{"formula": "Cu2GeSTe2", "sg": "Cm", "case": "neutral Ge vacancy, 30-atom cell", "xc": "hybrid DFT (HSE06)", "density of states within about 0.4 eV of the Fermi energy [states/eV per atom]": 0.325}
{"formula": "(001) PbTe2 surface", "sg": "#205", "case": "t_film = 15.3 Å", "xc": "DFT (r2SCAN)", "surface energy [J m-2]": 0.16}
{"formula": "MgCu2SiS2Te2", "sg": "#42", "xc": "DFT-LDA", "reciprocal of the direction-averaged inverse hole effective mass [m₀]": 0.468}
{"formula": "Y2PtNi3Si4", "sg": "#115", "xc": "DFT (r2SCAN)", "cell parameter a [Å]": 3.968, "lattice parameter c [Å]": 9.635}
{"formula": "(0001) corundum-type gallium oxide surface", "case": "t_film = 6.7 Å", "measured": "bulk Ga2O3 (corundum, R-3c): smallest direct gap 5.32 eV", "xc": "HSE06@PBE", "calculated lowest direct bandgap [eV]": 4.810}
{"formula": "(100) Sr2MnTeO6 surface", "sg": "#87", "case": "t_film = 8.4 Å", "xc": "DFT (PBEsol)", "remark": "not the ground state", "surface energy [J m-2]": 0.42}
{"formula": "(10-10) Ba3MnSb2O6 surface", "sg": "#164", "case": "t_film = 5.0 Å", "xc": "DFT (PBEsol)", "net magnetic moment μ [μB/atom]": 0.27}
{"formula": "(110) HfIrCoIn surface", "sg": "#216", "case": "t_film = 9.0 Å", "xc": "HSEsol", "density of states within about 0.2 eV of the Fermi energy [states/eV per atom]": 0.266, "spin polarisation near the Fermi level [%]": 41.16, "largest local spin magnetic moment μ_spin [Bohr magnetons]": 1.688}
{"formula": "YSc3Rh4Te4", "sg": "P-43m", "xc": "MACE-MPA-0+D3(BJ) (machine-learned potential)", "enthalpy of formation [eV atom⁻¹]": -1.09}
{"formula": "L12 FePd3", "measured": "saturation moment per atom 1.147 μB (experimental moment per unit cell)", "xc": "GAM", "net magnetic moment μ [μB/atom]": 1.08}
{"formula": "Ti3MoRh2", "sg": "#164", "case": "silver at the rhodium position (next to 8 Ti), 1 out of 12", "xc": "DFT (r2SCAN)", "cell parameter a [Å]": 4.397, "lattice parameter c [Å]": 10.75, "average of the 8 shortest interatomic distances from the doping site [Å]": 2.742, "atomic volume change ΔΩ/Ω0 [%]": 0.769}
{"formula": "(110) CaZnP surface", "sg": "#12", "case": "t_film = 7.4 Å", "xc": "hybrid DFT (HSE06)", "remark": "doubtful: it includes the strain energy of another functional's geometry", "surface energy [J m-2]": 1.09}
{"formula": "RbTiSe2", "case": "(001) film, about 8 Å thick (on the ordered crystal's own axes)", "xc": "DFT-LDA", "electron affinity χ [eV]": 3.92}
{"formula": "Cs2PtCl2Br2", "sg": "Pmm2", "case": "neutral Br vacancy, 28-atom cell", "xc": "DFT (r2SCAN)", "total spin magnetic moment of the cell [Bohr magnetons]": 1, "largest local spin magnetic moment μ_spin [Bohr magnetons]": 0.555}
{"formula": "(10-10) FeAl6Si2 surface", "sg": "#189", "case": "t_film = 11.5 Å", "xc": "hybrid DFT (HSE06)", "density of states within about 0.2 eV of the Fermi energy [states/eV per atom]": 0.180}
{"formula": "cubic Laves phase TaCo2", "xc": "DFT (r2SCAN)", "density of states within about 0.4 eV of the Fermi energy [states/eV per atom]": 1.010, "spin polarisation near the Fermi level [%]": 4.98, "largest local spin magnetic moment μ_spin [Bohr magnetons]": 1.459}
{"formula": "TaSiTe", "sg": "#129", "xc": "DFT (r2SCAN)", "density of states within about 0.4 eV of the Fermi energy [states/eV per atom]": 0.405}
{"formula": "ScBi2InO6", "sg": "#146", "case": "tin at the bismuth position (site 2 of 2), 1 out of 8", "xc": "DFT-LDA", "remark": "doubtful: it includes the strain energy of another functional's geometry", "substitutional energy [eV]": 0.20}
{"formula": "Ti2Ru", "sg": "#123", "case": "neutral vacancy on the titanium sublattice (13-fold site), 24-site supercell, μ_Ti at the Ti-rich limit", "xc": "PET-OMat-S (machine-learned potential)", "E_f [eV]": 2.85}
{"formula": "TiNb2N3", "sg": "#187", "xc": "DFT (PBEsol)", "enthalpy of formation [eV atom⁻¹]": -1.54}
{"formula": "(11-20) Zr2NiAsP surface", "sg": "#194", "case": "t_film = 3.8 Å", "xc": "r2SCAN+rVV10", "work function [eV]": 4.18}
{"formula": "NbV3O8", "sg": "#6", "case": "neutral vacancy on the vanadium sublattice (site 1 of 3), periodic cell with 24 atoms", "xc": "DFT (r2SCAN)", "density of states within about 0.4 eV of the Fermi energy [states/eV per atom]": 0.188, "spin polarisation near the Fermi level [%]": 98.39, "total spin magnetic moment of the cell [Bohr magnetons]": 3, "largest local spin magnetic moment μ_spin [Bohr magnetons]": 0.868}
{"formula": "TaWSi4", "sg": "#123", "xc": "r2SCAN+SOC", "atomic volume [Å3/atom]": 13.9}
{"formula": "K2TaNbO6", "sg": "Imm2", "case": "neutral O vacancy (site 2 of 3), 30-atom cell, from the pure elements", "xc": "r2SCAN+D3(BJ)", "remark": "doubtful: it includes the strain energy of another functional's geometry", "E_f [eV]": 6.33}
{"formula": "OsIn3", "sg": "P42/mnm", "xc": "PET-OMat-S (machine-learned potential)", "atomic volume [Å3/atom]": 23.3}
{"formula": "(100) MnNi4Ge surface", "sg": "#12", "case": "t_film = 3.7 Å", "xc": "DFT (PBEsol)", "net magnetic moment μ [μB/atom]": 0.87}
{"formula": "Sc6MnGa5", "sg": "Immm", "case": "Lu substituting for Sc (next to 6 Ga, 2 Mn and 6 Sc), 1 in 12", "xc": "hybrid DFT (HSE06)", "density of states within about 0.4 eV of the Fermi energy [states/eV per atom]": 0.286}
{"formula": "FeRh2S4", "sg": "#141", "case": "neutral carbon in an interstitial position, periodic cell with 28 atoms", "xc": "BLYP", "density of states within about 0.4 eV of the Fermi energy [states/eV per atom]": 0.573}
{"formula": "BaCaMnTe3", "sg": "#63", "case": "neutral calcium on the barium site, periodic cell with 36 atoms", "xc": "hybrid DFT (HSE06)", "remark": "not the ground state", "calculated width of the largest electronic gap close to EF [eV]": 1.673, "calculated occupied-unoccupied gap [eV]": 1.673, "total spin magnetic moment of the cell [Bohr magnetons]": 30, "largest local spin magnetic moment μ_spin [Bohr magnetons]": 4.588}
{"formula": "Ba4Se2IBr", "sg": "#10", "xc": "DFT (r2SCAN)", "density of states within about 0.4 eV of the Fermi energy [states/eV per atom]": 0.447}
{"formula": "NbCrPt6", "sg": "#123", "case": "vanadium at the chromium position, 1 out of 4", "xc": "DFT (r2SCAN)", "cell parameter a [Å]": 3.948, "lattice parameter c [Å]": 7.862, "average of the 12 shortest interatomic distances from the doping site [Å]": 2.785, "atomic volume change ΔΩ/Ω0 [%]": 0.010}
{"formula": "La2PdCuGe2", "sg": "P-6m2", "case": "(11-20) surface, 4.3 Å film", "xc": "DFT-LDA", "remark": "doubtful: it includes the strain energy of another functional's geometry", "surface energy [J m-2]": 1.35}